Simulation summary

SrPdRhGe2 (I-4m2) | LAK | atomic volume: 20 Å³ per atom
As1 Cs1 Li4 P1 Rb1 (#25) | PBEsol | atomic volume: 24 Å³ per atom
Al3 Pd2 Ru1 Zr3 (#189) | r2SCAN | atomic volume: 18 Å³ per atom
marcasite-type ruthenium dinitride, +1.5% uniaxial strain along [001] | r2SCAN | atomic volume: 9 Å³ per atom
Na2SrSnS4 (I-42m) | r2SCAN | atomic volume: 23 Å³ per atom [lab value: Na2SrSnS4 (R3c): volume 24.32 Å³/atom (296 K, diffraction)]
zinc-blende GaSb (F-43m), +2.4% biaxial strain in the (111) plane | r2SCAN+rVV10 | atomic volume: 30 Å³ per atom
magnesium orthogermanate (Mg2GeO4) (#227), -1.5% uniaxial strain along [001] | r2SCAN | atomic volume: 10 Å³ per atom [lab value: unstrained Mg2GeO4 (Fd-3m): volume 10.01 Å³/atom (diffraction)]
ordered KI0.25Cl1.75 (#1) | PBEsol | atomic volume: 34 Å³ per atom